crystal & space group & system & functional & calculated smallest direct gap [eV] & lab value \\
\hline
Al$_{2}$LuYO$_{6}$ & No. 164 & - & HSE06@PBE & 5.689 & - \\
scandium mononitride (ScN) & No. 186 & at the lattice parameters of GaN & AM05 & 2.993 & unstrained ScN (rock-salt, Fm-3m): smallest direct gap 2.1 eV \\
TiSi$_{2}$GeO$_{8}$ & No. 2 & - & GW (G0W0@PBEsol) & 3.936 & - \\
antifluorite potassium hexachloroplatinate(IV) & - & - & PBE0@PBE & 3.877 & - \\
ε-VPO5 & Cc & - & DFT-PBE & 1.726 & - \\
strontium hafnate (SrHfO$_{3}$) & No. 74 & (001) in-plane biaxial strain of -3% & DFT-PBE & 3.889 & SrHfO3 (Pnma): band gap 6.1 eV (film, spectroscopic ellipsometry) \\
HfSSe & No. 156 & +1.5% axial strain along [1-100] at fixed cross-section & rev-vdW-DF2 & 1.511 & - \\
Mo$_{2}$S$_{3}$Se & No. 156 & - & HSE06@PBE & 1.660 & - \\